Simulation summary

CrRu2Pt3 (space group Amm2) / r²SCAN / volume 14.1 Å³ per atom
tetragonal hafnium telluride (Hf₃Te₂) (space group #139) / r2SCAN+D3(BJ) / volume 24.7 Å³ per atom
SrI2 (space group R-3m) / HSE06+D3 / volume 47.5 Å³ per atom [lab value: SrI2 (Pbca): volume = 41.45 Å³/atom (diffraction)]
orthorhombic intermetallic Li₆Zn₅Sn (space group #71) / SG4 / volume 14.9 Å³ per atom
tetragonal scandium ruthenium nickel silicide (ScRuNiSi₂) (space group #119) / SevenNet-0 (machine-learned potential) / volume 15.0 Å³ per atom
triclinic Mg₃CdAsSe₂I (space group #1) / GGA-PBEsol / volume 28.9 Å³ per atom
tetragonal cesium magnesium bromide (Cs₂MgBr₄) (space group #139) / HSE / volume 37.6 Å³ per atom
orthorhombic Cd₃SnS₂TeSe (space group #25) / GGA-PBEsol / volume 23.1 Å³ per atom
NiZnAl4 (space group I41/amd) / SevenNet-l3i5 (machine-learned potential) / volume 16.3 Å³ per atom
hexagonal ordered Ta₀.₅Nb₀.₅Pd₃ (space group #187) / LAK / volume 16.2 Å³ per atom
monoclinic tantalum tin selenide (TaSn₂Se₆) (space group #12) / rVV10 / volume 26.8 Å³ per atom
orthorhombic intermetallic CaTi₂In₃Ga (space group #42) / r²SCAN / volume 21.0 Å³ per atom
rhombohedral Ge₂O₃ (space group #148) / rev-vdW-DF2 / volume 13.7 Å³ per atom
TaNbSn (space group I4mm) / r²SCAN / volume 19.0 Å³ per atom
orthorhombic CaLa₂Pt₂PdSn₃ (space group #38) / GGA-PBEsol / volume 22.6 Å³ per atom
NbMn₂ Laves phase / GGA-PBEsol / volume 12.7 Å³ per atom